Simulation summary

r2SCAN meta-GGA gives SiP [C2/m] a calculated smallest direct gap of 1.249 eV. Experiment gives SiP (Cmc21) a band gap of 1.71 eV.
PET-OMAD-S+D3(BJ) (machine-learned potential) predicts that a neutral Al vacancy (V(Al)) (site 4 of 4) in ordered AlP0.75Sb0.25 [Cm, No. 8] (vs. pure elements, 32 atoms/cell) has a formation energy of 4.18 eV.
MACE-MPA-0 (machine-learned potential) predicts that Heusler TiFe2Sn [Fm-3m] has a formation energy of -0.25 eV per atom.
DFT (PBE) predicts that the (11-20) facet of w-BN (7.7 Å slab) has a calculated smallest direct gap of 4.239 eV. In experiments on BN (hexagonal (h-BN), P63/mmc), the smallest direct gap is 6.4 eV (film, 300 K, photocurrent spectroscopy).
DFT-LDA predicts that the (110) facet of Cu3NiRu [I4mm, No. 107] (5.3 Å slab) has a work function of 5.03 eV.
DFT (PBEsol) gives Zr3HfCr2N6 [P-62m] a density of 8.412 g/cm³, a mean distance to the nearest neighbour of 2.146 Å, a lattice constant a of 5.236 Å, a lattice constant c of 5.324 Å, a mean distance from Hf to its 6 nearest neighbours of 2.193 Å and a mean distance from Cr to its 6 nearest neighbours of 2.128 Å.
DFT (PBEsol) predicts that Ti2C [R-3m] has a density of states within about 0.2 eV of the Fermi level of 0.606 states/eV per atom and a mean Fermi velocity of 2.959 10⁵ m/s.
r2SCAN meta-GGA predicts that Al3Hf [Fmmm, No. 69] (remark: doubtful) has a lattice constant c of 17.04 Å.
DFT (PBEsol) predicts that a sheet of In2Al3GaSe4S2 has an energy of mixing from InGa2Se2S and InAl2Se2S as such sheets of -3.370 meV/atom.
PBE+D3(BJ) predicts that a 2D form of BiSbS3 [P2_1/m, No. 11] (1 layer thick) has a formation energy of -0.36 eV per atom.
HSE06@PBE gives the (100) facet of ordered Ga0.5Al0.5N [Pmn2_1, No. 31] (6.3 Å slab) an ionization potential of 6.74 eV.
r2SCAN meta-GGA gives the (110) surface of zinc-blende GaP [F-43m] (5.8 Å film) an ionization potential of 5.64 eV. In experiments on it, the ionisation energy is 6.01 eV ((110) face).
r2SCAN+D4 gives a neutral Ga vacancy (V(Ga)) in CuAu-ordered In0.5Ga0.5Sb (vs. pure elements, 32 atoms/cell) (remark: doubtful: it includes the strain energy of another functional's geometry) a formation energy of 2.88 eV.
r2SCAN+D3(BJ) gives Sb2SSeTe [R3m, No. 160] a lattice constant a of 4.064 Å, a lattice constant c of 29.03 Å, a density of 5.783 g/cm³, a mean distance to the nearest neighbour of 2.852 Å and a mean spacing of the layers of 9.677 Å.
DFT (PBEsol) gives the (110) facet of CoGe [Pm-3m, No. 221] (8.2 Å slab) a surface energy of 0.83 J/m².
DFT-LDA gives the (010) facet of ordered In0.5Ga0.5N [Pmc2_1, No. 26] (17.7 Å slab) a calculated band gap of 0.40 eV. When In0.5Ga0.5N (alloy, wurtzite, P63mc) is measured, the band gap is 1.75 eV (film, 295 K, optical absorption).
DFT (PBEsol) gives ordered Sn3Ge1.5Si0.5Pb [C2, No. 5] (remark: doubtful: it includes the strain energy of another functional's geometry) an energy of mixing from Sn2GeSi and Sn2GePb in the P-4m2 structure of 5.683 meV/atom.
DFT (PBE) gives MgCdZnO3 [Cmc21] a bulk modulus of 108 GPa.
DFT-LDA predicts that ordered Hf0.25Ti0.75Si2 [C222, No. 21] has a density of states within about 0.4 eV of the Fermi level of 0.335 states/eV per atom.
r2SCAN meta-GGA predicts that the (100) facet of CuPt [C2/m, No. 12] (14.6 Å slab) has a surface energy of 2.01 J/m².
DFT-LDA predicts that a neutral interstitial H atom (H(i)) in Al3ScC3 [P6_3/mmc, No. 194] (vs. pure elements, 56 atoms/cell) (remark: doubtful: it includes the strain energy of another functional's geometry) has a formation energy of 0.06 eV.
DFT (PBEsol) predicts that RuC2 [Pmmn] has a volume of 9.2 Å³ per atom.
r2SCAN meta-GGA predicts that the (10-10) surface of wurtzite AlP [P63mc] (13.5 Å film) has an electron affinity of 3.85 eV.
DFT (PBE) predicts that the (001) facet of tetragonal gamma-AlLiO2 (4.7 Å slab) has an electron affinity of 2.54 eV.